DFT results

formula, symmetry, system, functional, remark, result, experimental value
A15 Nb3Al, -, -, PET-OMAD-S (machine-learned potential), -, volume per atom 17 Å³ per atom, -
InYAl2N4, P-42m, under biaxial strain of +1% in the (110) plane, DFT (PBEsol), -, directional harmonic mean hole mass ⟨1/mh*⟩⁻¹ 1.391 mₑ, -
KHg3O2, Pmma, -, PBE+D3(BJ), -, formation enthalpy -0.1 eV per atom, -
2H-WS2, P63/mmc, under biaxial strain of +3% in the (0001) plane, LDA (VWN), -, directional harmonic mean hole mass ⟨1/mh*⟩⁻¹ 0.595 mₑ, "WS2 (single layer, P63/mmc): hole mass 0.4 m_e (monolayer, film, 110 K, ARPES)"
Ti2W3, C2/m, -, DFT (PBE), doubtful: it includes the strain energy of another functional's geometry, formation enthalpy 0.0 eV per atom, -
CoCdCr4O8, F-43m, -, DFT (r2SCAN), not the ground state, volume per atom 11 Å³ per atom, -
FePSe3, R-3, at a pressure of 3 GPa, r2SCAN+rVV10, doubtful, electronic DOS in a window of about ±0.2 eV centered on the Fermi energy 0.341 states/eV per atom, -
Te2MoO9, P4/mmm, -, PET-OMat-S (machine-learned potential), -, bulk modulus K 158 GPa, -
Fe9NiPtPd, Pm, -, DFT (PBEsol), -, magnetization M 2.1 μB/atom, -
K2ReCl3Br3, R3m, -, MACE-MPA-0 (machine-learned potential), -, formation enthalpy -1.3 eV per atom, -
trigonal Te, -, -, r2SCAN+D3(BJ), -, frequency of the lowest Γ-point optical mode (negative values denote imaginary frequencies) 88.86 1/cm, -
In3GaPSb3, Pmm2, +1.5% biaxial strain in the (001) plane, DFT (PBEsol), -, frequency of the lowest Γ-point optical mode (negative values denote imaginary frequencies) 35.89 1/cm, -
CuAu-ordered Ga2PAs, P-4m2, under biaxial strain of +1% in the (001) plane, PBE+SOC, -, theoretical minimum direct energy gap 0.692 eV, "GaP0.5As0.5 (alloy, F-43m): smallest direct gap 2.04 eV (polycrystal, 1e+17 carriers per cm³, 300 K, electroreflectance)"
Co2PCl, R3m, -, rev-vdW-DF2, -, volume per atom 17 Å³ per atom, -
Sr3MgSi8, R32, -, DFT (r2SCAN), -, volume per atom 22 Å³ per atom, -
Li16TaNbP8O, R3, "(0001) plane strained biaxially by +1.5%, remaining dimensions unchanged", PET-OMat-S (machine-learned potential), -, E_strained − E_unstrained 2.108 meV atom⁻¹; mean biaxial stress (tension positive) 1.340 GPa, -
BaPbZr2O6, P4/mmm, -, DFT (PBEsol), -, volume per atom 14 Å³ per atom, -
In2B3As5, Fmm2, at a pressure of 0.5 GPa, DFT (LDA), doubtful, electronic DOS in a window of about ±0.2 eV centered on the Fermi energy 0.114 states/eV per atom, -
CaMgPt3O8, R3m, -, DFT (PBE), -, volume per atom 13 Å³ per atom, -
SnPbGe2, Cm, -, DFT (r2SCAN), -, formation enthalpy 0.2 eV per atom, -
Mg3ZnSe4, Pm-3m, -, DFT (PBEsol), -, longitudinal acoustic velocity (polycrystalline average) 5.157 km s⁻¹; transverse sound velocity vt of the polycrystalline aggregate 3.016 km s⁻¹; Debye temperature derived from elastic moduli 367.1 K, -
CoPtGeSi, P21, -, DFT (r2SCAN), -, electronic DOS in a window of about ±0.2 eV centered on the Fermi energy 0.359 states/eV per atom, -
In2GaP3, Imm2, [001] axis strained uniaxially by -1.6%, DFT (PBEsol), -, volume per atom 23 Å³ per atom, -
BaSnSe2Te, -, two-dimensional structure, optB86b-vdW, doubtful, WF 5.7 eV, -